Crystal; Symmetry; System; Functional; Remark; Result; expt.
Sn4LiNaAs4; P2/m; (001) biaxial strain, ε = -0.8%; r2SCAN; -; mean atomic volume 25 Å³/atom; -
Al2NAs; P3m1; -; PBE+D3(BJ); -; E_form -0.5 eV per atom; -
A-type lanthanum oxide; -; under uniaxial strain of -1% in the [1-100] direction; PBE; -; "lattice parameter a 3.918 Å; c-axis lattice parameter 6.202 Å; ρ 6.508 g/cm3; ⟨d_NN⟩ 2.433 Å; minimum first-shell distance around O 2.367 Å; longest O bond length in the first coordination shell 2.764 Å"; "unstrained La2O3 (P-3m1): a = 3.93, c = 6.12 Å (powder X-ray diffraction); unstrained La2O3 (hexagonal, P-3m1): density = 6.48 g/cm³ (X-ray cell dimensions)"
NbVC2; R-3m; -; PET-OMat-S (machine-learned potential); -; E_form -0.5 eV per atom; -
Al4Te2SeS; Pm; -; PBE; -; "minimum first-shell distance around Al 2.344 Å; longest Al bond length in the first coordination shell 2.683 Å"; -
hexagonal close-packed rhenium; -; -; PBEsol; -; "elastic constant C33 711.8 GPa; elastic constant C44 174.4 GPa; Hill-averaged Poisson ratio 0.291; speed of sound (longitudinal, polycrystalline) 5.516 km s⁻¹; polycrystalline transverse sound velocity 2.993 km s⁻¹; θ_D^el 407.2 K"; C33 = 683.5 GPa (hexagonal, single crystal, 298 K), C44 = 162.5 GPa (single crystal, 298 K, adiabatic), Poisson's ratio = 0.26 (hexagonal, polycrystal, derived from measured elastic moduli), longitudinal speed of sound = 5360 m/s (hcp, 293 K), transverse speed of sound = 2930 m/s (hcp), Debye temperature = 430 K (low-temperature value)
europium selenide (EuSe); Fm-3m; -; LDA; -; magnetic moment per atom 3.5 μ_B/atom; saturation moment per atom = 3.38 μB
BeZnSeTe; Pmm2; +1.2% biaxial strain in the (100) plane; PBE+D3(BJ); without LO-TO splitting; highest Γ-point phonon frequency 414 cm^-1; -
hcp silver; -; -; PBE+D3(BJ); without LO-TO splitting; highest Γ-point phonon frequency 185 cm^-1; -
MnP-type vanadium monosulfide; -; -; MS2; -; electronic density of states near the Fermi level (within about 0.4 eV) 0.779 states/eV per atom; -
BiSbSe4; P-6m2; -; PBE+D3(BJ); doubtful: it includes the strain energy of another functional's geometry; E_form 0.0 eV per atom; -
MoWNi; P3m1; -; PET-OMat-S (machine-learned potential); -; "elastic constant C11 217.5 GPa; elastic constant C12 350.2 GPa; elastic constant C13 117.3 GPa; elastic constant C33 417.2 GPa; elastic constant C44 -71.23 GPa"; -
cubic gallium nitride; -; (110) biaxial strain, ε = -2.4%; Tersoff (force field); -; "strain energy 16.43 meV per atom; half-trace of the in-plane stress tensor (compression negative) -9.832 GPa"; -
hafnium disulfide (HfS2); P6_3mc; -; r2SCAN+D3(BJ); -; calculated minimum direct band gap 2.251 eV; -
SnPtCuIn; F-43m; -; SevenNet-l3i5 (machine-learned potential); -; lowest zone-center optical phonon frequency (negative if imaginary) 34.76 cm^-1; -
MgZnSnGeO6; R3; -; PBEsol; -; "lattice parameter a 5.153 Å; c-axis lattice parameter 13.89 Å; ρ 5.878 g/cm3; ⟨d_NN⟩ 1.954 Å; minimum first-shell distance around Mg 2.064 Å; longest Mg bond length in the first coordination shell 2.148 Å"; -
Al2SeS; P-3m1; -; LDA; -; "elastic constant C33 37.44 GPa; elastic constant C44 8.50 GPa; Hill-averaged Poisson ratio 0.255"; -
Al4P3Sb; Cm; under +2.4% shear between [010] and [001]; PBEsol; -; "strain energy 1.757 meV per atom; stress in shear 1.046 GPa"; -
AuTe2I; Pmma; -; SevenNet-l3i5 (machine-learned potential); -; mean atomic volume 33 Å³/atom; volume = 30.24 Å³/atom (diffraction)
Sr2BiNbO6; P4/mmm; -; PBEsol; -; mean atomic volume 15 Å³/atom; -
gallium phosphide (GaP); -; sheet; r2SCAN; -; electron affinity χ 3.8 eV; -
Al2GaAs3; P3m1; -; MS2; -; electron effective mass 0.11 m0; -
CdZnS2; P63mc; -1% biaxial strain in the (10-10) plane; GLLB-SC; -; electron effective mass 0.19 m0; -
LaYNb2O8; C2; +3.38% shear strain between [001] and [010]; PBE; -; "⟨d_NN⟩ 1.968 Å; minimum first-shell distance around Nb 1.857 Å; longest Nb bond length in the first coordination shell 1.913 Å"; -